First-principles data

Calculations on BaSm2Ti3O10 (space group Cmcm, orthorhombic) with r2SCAN meta-GGA yield a bulk modulus of 148 GPa. With r2SCAN meta-GGA, we obtain for Cd3ZnO4 (space group Pmn2_1, orthorhombic) a bulk modulus of 116 GPa. Calculations on Rh2ZnSn (space group Fm-3m) with r2SCAN meta-GGA yield a bulk modulus of 192 GPa. With r2SCAN+rVV10, we obtain for Cu3SbTe4 (space group I-42m) a bulk modulus of 57 GPa. Calculations on NiRhSn2 (space group P-3m1, trigonal) with r2SCAN meta-GGA yield a bulk modulus of 134 GPa. With r2SCAN meta-GGA, we obtain for V2CuZn (space group Pmma, orthorhombic) a bulk modulus of 162 GPa. Calculations on BeTe (space group R-3m) with r2SCAN+rVV10 yield a bulk modulus of 29 GPa. Experimentally, BeTe (zinc blende (B3), F-43m) has a bulk modulus of 66.8 GPa (powder, 300 K). With r2SCAN meta-GGA, we obtain for BaZn6Ge2 (space group P4/mmm, tetragonal) a bulk modulus of 61 GPa.